Calculated properties

## ordered Ba0.5Sr0.5Hf0.5Ti0.5O3 (Pmmm, no. 47)
PBEsol results
remark: doubtful: it includes the strain energy of another functional's geometry
ΔE_f: -3.32 eV per atom

## Y3TlP4 (Pm-3m, no. 221), neutral V_{Y}, 32-atom host supercell
revTPSS results
density of states N(E) averaged over approximately E_F ± 0.4 eV: 0.240 states/eV per atom

## (10-10) KAlMo2O8 surface (P-3m1, no. 164), film thickness 9.7 Å
MS2 results
calculated direct band gap: 0.799 eV

## TiMo2Si6 (C222), (001) surface, 12.9 Å film
PBEsol results
density of states N(E) averaged over approximately E_F ± 0.2 eV: 0.458 states/eV per atom

## Hf3MoN2 (Amm2, no. 38)
SevenNet-0 (machine-learned potential) results
mean atomic volume: 14.7 Å3/atom

## HfNbC2 (Pmmm, no. 47), Ti_{Hf}, in-plane biaxial strain of +0.8%, (100) orientation (pseudocubic {110}), 1-in-8 substitution
PBE results
density of states N(E) averaged over approximately E_F ± 0.4 eV: 0.291 states/eV per atom

## gamma-InSe, isolated sheet, layer count 2
r²SCAN+D3(BJ) results
calculated E_gap: 1.42 eV
measured: InSe (R3m): band gap = 1.67 eV (nanostructure, 3 layers, 300 K, Photoluminescence)

## BaSn (Cmcm, no. 63)
WC results
density of states N(E) averaged over approximately E_F ± 0.2 eV: 0.411 states/eV per atom

## WZ AlAs, Si_{As}, 1 out of 24
PBEsol results
substitution energy: 2.11 eV

## (10-10) CaNi2Si surface (P6_3/mmc, no. 194), film thickness 10.3 Å
LDA results
density of states N(E) averaged over approximately E_F ± 0.2 eV: 0.554 states/eV per atom

## wurtzite CdTe (P63mc), (11-20) surface, 6.9 Å film
PBEsol results
surface energy γ: 0.26 J/m2

## (010) ordered Hf0.5Zr0.5Si surface (P2_1/m, no. 11), film thickness 7.6 Å
WC results
remark: doubtful: it includes the strain energy of another functional's geometry
surface energy γ: 2.09 J/m2

## Pb3HgSeTe3 (Amm2), (010) surface, 12.1 Å film
PBE results
surface energy γ: 0.28 J/m2

## Nb3CoNi7 (Cm, no. 8)
MACE-MPA-0 (machine-learned potential) results
ΔE_f: -0.24 eV per atom

## (111) vacancy-ordered double perovskite Rb2SnBr6 surface, film thickness 18.4 Å
PBEsol results
ionization energy: 6.29 eV

## ordered Mo0.75W0.25S2 (Imm2, no. 44), neutral W_{Mo} (site 1 of 2), 24-atom host supercell
HSE06@PBE results
calculated largest gap near E_F: 1.393 eV
calculated energy gap between occupied and unoccupied states: 1.393 eV

## (11-20) SnGe2Se2Te surface (P3m1, no. 156), film thickness 6.2 Å
r2SCAN results
EA: 4.23 eV

## ordered Ca3Si0.5Ge0.5N (Fm-3m, no. 225)
LAK results
ΔE_f: -0.71 eV per atom

## (11-20) HfZrTiN3 surface (P3m1, no. 156), film thickness 6.3 Å
PBEsol results
density of states N(E) averaged over approximately E_F ± 0.2 eV: 0.474 states/eV per atom

## ordered W0.5Mo0.5O3 (P4/nmm, no. 129), neutral V_{O} (next to 1 W), 32-atom host supercell
PBEsol results
remark: doubtful
net spin magnetic moment per cell: 0.219 μB
largest atomic spin magnetic moment: 0.017 μB

## GaTaTe4 (P2/m), sheet, 3 layers
LDA results
density of states N(E) averaged over approximately E_F ± 0.2 eV: 0.484 states/eV per atom

## Mn2Fe4CoNi (P4mm, no. 99)
r2SCAN results
density of states N(E) averaged over approximately E_F ± 0.4 eV: 0.615 states/eV per atom
spin polarization ratio near the Fermi energy: -52.42 %
largest atomic spin magnetic moment: 3.433 μB
formation energy referenced to the P4mm phases of MnFe2Co and MnFe2Ni: -7.632 meV atom⁻¹

## (100) HfNi2Si2 surface (I4/mmm, no. 139), film thickness 3.8 Å
PBEsol results
remark: doubtful: it includes the strain energy of another functional's geometry
surface energy γ: 2.44 J/m2

## Sr2TiNbO6 (P4/mmm), Co substituting for Ti, 1 in 4
r2SCAN results
density of states N(E) averaged over approximately E_F ± 0.4 eV: 0.148 states/eV per atom
spin polarization ratio near the Fermi energy: -29.19 %
net spin magnetic moment per cell: 2.155 μB
largest atomic spin magnetic moment: 2.380 μB

## (100) ordered CdSe0.5S0.5 surface (Pmn2_1, no. 31), film thickness 8.6 Å
RPBE results
EA: 4.14 eV

## antimonselite (Sb2Se3), I_{Se} (3-fold site), 1 out of 24
r²SCAN+D3(BJ) results
substitution energy: 0.38 eV

## alpha-Ti, (0001) biaxial strain, ε_∥ = +2.4%
PBE results
a: 3.004 Å
c-axis length: 4.562 Å
measured: unstrained Ti (α, hcp, P63/mmc): a = 2.95, c = 4.683 Å (commercially pure)

## K2NaAlF6 (Fm-3m, no. 225), neutral V_{K}, 40-atom host supercell
r2SCAN results
net spin magnetic moment per cell: 1 μB
largest atomic spin magnetic moment: 0.040 μB

## ZrN (P6_3/mmc, no. 194), Bi_{Zr}, 1 out of 18
r2SCAN results
density of states N(E) averaged over approximately E_F ± 0.4 eV: 0.264 states/eV per atom

## Ba2IrO4 (I4/mmm, no. 139), N_{O} (next to 1 Ir), 1 out of 20
LDA results
substitution energy: 4.02 eV

## rocksalt VC, Zr_{V}, 1 out of 16
r2SCAN results
density of states N(E) averaged over approximately E_F ± 0.4 eV: 0.519 states/eV per atom

## (001) alpha-WSi2 surface, film thickness 3.9 Å
revPBE results
remark: doubtful: it includes the strain energy of another functional's geometry
surface energy γ: 2.28 J/m2